First-principles data

TiCu3O4 (P2/m) (at 4.5 GPa) was studied in LDA+U, where its net magnetization equals 0.12 μB/atom.
LaYO3 (P3m1) (-3.6% biaxial strain in the (11-20) plane, other dimensions held) was studied in GW (G0W0@PBE), where its computed minimum direct band gap equals 5.916 eV.
Within DFT-PBEsol, Nb2Mo2CAs3 (P3m1) is found to have an E_form of -0.34 eV per atom.
Within DFT-PBEsol, IrCu3 (Cmmm) is found to have a mass density of 12.98 g/cm³, a mean distance to the closest neighbouring atom of 2.579 Å, a length of lattice vector a of 5.219 Å, a unit-cell parameter b of 7.223 Å, a unit-cell edge length c of 2.598 Å and a mean distance between the iridium site and the 12 closest atoms of 2.587 Å.
Within DFT-PBE, a 2D sheet of MoSTe (both in-plane lattice constants changed by -1%) is found to have a strain energy of 2.945 meV atom⁻¹ and an average in-plane stress (tensile positive) of -1.346 N/m.
Within DFT-PBE, TaMo3N4 (R-3m) (at p = 3 GPa) is found to have a V/N of 10.3 A^3/atom.
Within LAK, WReO6 (P4/mmm) is found to have an electronic DOS in a window of about ±0.2 eV centered on the Fermi energy of 0.177 states/eV per atom.
Within DFT-PBE, Ni3Ag3Sn2 (Pmm2) (ε_[001] = -0.8%, uniaxial) is found to have a longest Ni–neighbour distance in the first coordination sphere of 3.195 Å and an average lateral strain of 0.282 %.
ordered In0.5Ga0.5N (P3m1) (at p = 6 GPa) was studied in hybrid DFT (HSE06), where its computed minimum direct band gap equals 1.431 eV. In experiments on In0.5Ga0.5N (alloy, wurtzite, P63mc), the band gap is 1.75 eV (film, 295 K, optical absorption).
Ba2FeTaO6 (P4/mmm) (biaxially strained by -2% in the (001) plane) was studied in DFT-PBE (remark: not the ground state), where its electronic DOS in a window of about ±0.2 eV centered on the Fermi energy equals 0.223 states/eV per atom, its spin polarization ratio near the Fermi energy equals -55.09 %, its largest on-site spin moment equals 3.370 Bohr magnetons, its strain energy equals 10.70 meV atom⁻¹ and its average in-plane stress (tensile positive) equals -6.016 GPa.
W4VN5 (I4/m) (at 3 GPa) was studied in DFT-PBEsol, where its V/N equals 9.8 A^3/atom.
Within PBEsol+SOC, a sheet of GeIn2Te4 is found to have an electronic DOS in a window of about ±0.2 eV centered on the Fermi energy of 0.227 states/eV per atom.